Calculated properties

Q: What does optB88-vdW give for Mg2Pb3Se5 (I4/mmm) (-1.6% uniaxial strain along [100])?
A: The computed band gap is 0.50 eV.

Task: estimate the r²SCAN result for LiCu2NiF7 (C2/c).
Answer: net moment 0.00 μB per atom

In experiments on HgTe (zincblende, F-43m), the density is 8.08 g/cm³.
Task: estimate the PBE result for rock-salt HgTe (Fm-3m).
Answer: lattice constant a 6.139 Å, density 9.420 g/cm³ and mean distance to the nearest neighbour 3.070 Å

Q: What does LDA give for InGaAl2O6 (R3) (7.5 GPa)?
A: The mean electron mass is 0.32 electron masses.

Task: estimate the rSCAN result for VPtSi (F-43m).
Answer: density of states within about 0.2 eV of the Fermi level 0.636 states/eV per atom, mean Fermi velocity 1.853 10⁵ m/s, spin polarisation near the Fermi level 100 % and largest spin moment on one atom 1.068 μB

Task: estimate the PET-OMAD-S+D3(BJ) (machine-learned potential) result for ordered Mg0.75Zn0.25O (Pm-3m).
Answer: energy relative to the Pmmm structure -2.84 meV/atom

Task: estimate the RPBE result for CoSe (Cmcm) (under biaxial strain of -1% in the (001) plane).
Answer: density of states within about 0.4 eV of the Fermi level 0.875 states/eV per atom and largest spin moment on one atom 0.773 μB

Experiment gives BeSe (F-43m) an electronic permittivity of 6.1.
Q: What does PBEsol give for BeSe (P63/mmc)?
A: The lowest optical phonon at the zone centre (negative if imaginary) is -163.8 cm⁻¹, the mean electronic relative permittivity is 11.88, the long-wavelength refractive index (mean over directions) is 3.447 and the birefringence (extraordinary less ordinary index) is 0.181.

Q: What does GW (G₀W₀@PBE) give for Ca2PbZrO6 (Fm-3m)?
A: The computed smallest direct gap is 3.999 eV.

Task: estimate the PBE result for Ti3VSi3Ge (Pm) (+2% (010) biaxial strain, out-of-plane dimension fixed).
Answer: density of states within about 0.2 eV of the Fermi level 0.646 states/eV per atom

Q: What does PBEsol give for Pb2SO5 (C2/m) (remark: doubtful)?
A: The hole mass (harmonic mean over directions) is 1.755 m_e.

Q: What does PBEsol give for Pt4AgLiIn2 (P4/mmm)?
A: The density of states within about 0.2 eV of the Fermi level is 0.265 states/eV per atom.